Within HSE, Ag₂CdSiS₄ [I-4, no. 82] is found to have a computed band-gap energy of 2.42 eV. In experiments on Ag2CdSiS4 (Pmn21), the band gap is 2.56 eV (powder, diffuse reflectance).
Within HSE, Ba₃SbI₃ [I4₁32, no. 214] is found to have a computed band-gap energy of 1.89 eV.
Hf₅Ge₃ [P6₃/mcm, no. 193] (no spin) was studied in r²SCAN, where its computed band-gap energy equals 0.00 eV. Experimentally, Hf5Ge3 (P63/mcm) has a band gap of 0 eV (metallic, no gap).
Within an optimally tuned hybrid with spin-orbit coupling, Ag₂BeSiS₄ [I-4, no. 82] is found to have a computed band-gap energy of 3.93 eV.
CaSnF₆ [R-3, no. 148] was studied in HSE, where its computed band-gap energy equals 8.14 eV.
PbLa₂Se₄ [I-42d, no. 122] (start: r²SCAN) was studied in GW (G0W0@r2SCAN), where its computed band-gap energy equals 2.51 eV. In experiments on PbLa2Se4 (I-43d), the band gap is 1.26 eV (p-type).
C₄N₅S₃ [P2₁/c, no. 14] was studied in DD-RSH-CAM, where its computed band-gap energy equals 0.88 eV.
Within r2SCAN+rVV10, P₄O₃S₆ [P2₁/m, no. 11] is found to have a computed band-gap energy of 3.33 eV.
LaCuTeS [P2₁/c, no. 14] was studied in an optimally tuned hybrid with spin-orbit coupling, where its computed band-gap energy equals 0.99 eV.
KRu₂P₂ [I4/mmm, no. 139] was studied in r²SCAN, where its computed band-gap energy equals 0.00 eV.
CaLa₂SnO₆ [R3, no. 146] was studied in HSE, where its computed band-gap energy equals 5.30 eV.
Within r²SCAN, Na₂Ca₃Si₃O₁₀ [C2/c, no. 15] is found to have a computed band-gap energy of 5.16 eV.
CaGa₂O₄ (calcium gallate) [Pna2₁, no. 33] was studied in evGW0, where its computed band-gap energy equals 6.08 eV.
Within r²SCAN, RuOs [P-6m2] is found to have a computed band-gap energy of 0.00 eV.
MgHgSn₂P₄ [I-4, no. 82] was studied in G0W0 with spin-orbit coupling, where its computed band-gap energy equals 1.36 eV.
Within HSE, LuYO₃ [P6₃/mmc, no. 194] is found to have a computed band-gap energy of 4.81 eV.
Sb2Se2S [R-3m] was studied in r2SCAN+rVV10, where its computed band-gap energy equals 0.12 eV. Measurements on Sb2Se2S (alloy, Pnma) find a band gap of 1.25 eV (nanostructure, optical absorption).
Within HSE, Hg₂CdSe₂S [Cmc2₁, no. 36] is found to have a computed band-gap energy of 0.62 eV.
Within an optimally tuned hybrid with spin-orbit coupling, Cd₄BeSe₅ [I-4, no. 82] is found to have a computed band-gap energy of 2.40 eV.
HeCa16 [Im-3m] (no spin) was studied in r²SCAN, where its computed band-gap energy equals 0.00 eV.
Tl2CdGeTe4 [I-42m] was studied in HSE, where its computed band-gap energy equals 0.93 eV.
InAsSe₃ [Cmc2₁, no. 36] was studied in r2SCAN+rVV10, where its computed band-gap energy equals 0.95 eV.
Within HSE, In₃VO₆ [Ia-3, no. 206] is found to have a computed band-gap energy of 2.19 eV.
Na3AlAs2 [Ibam] was studied in HSE, where its computed band-gap energy equals 1.64 eV.
AgPS₃ [C2/m, no. 12] was studied in HSE, where its computed band-gap energy equals 2.34 eV.
Cu12IrO4(PO4)3 [P1] was studied in HSE (remark: without spin-orbit coupling), where its computed band-gap energy equals 0.06 eV.
Within r2SCANh, Cu₂₄SbP₇Se₁₆S₁₆ [Cm, no. 8] is found to have a computed band-gap energy of 1.24 eV.
Within r²SCAN, HfTa₁₁Si₂₄ [C2, no. 5] is found to have a computed band-gap energy of 0.00 eV.
Within r²SCAN, Y8P3S4 [C2/m] is found to have a computed band-gap energy of 0.00 eV.
Within r²SCAN, BaMg₂O₃ [Immm, no. 71] (no spin) is found to have a computed band-gap energy of 3.75 eV.
Within r²SCAN, Ti6SiC4 [Cmcm] is found to have a computed band-gap energy of 0.00 eV.
NbVO₅ [Pnma, no. 62] was studied in G0W0 with spin-orbit coupling, where its computed band-gap energy equals 3.50 eV.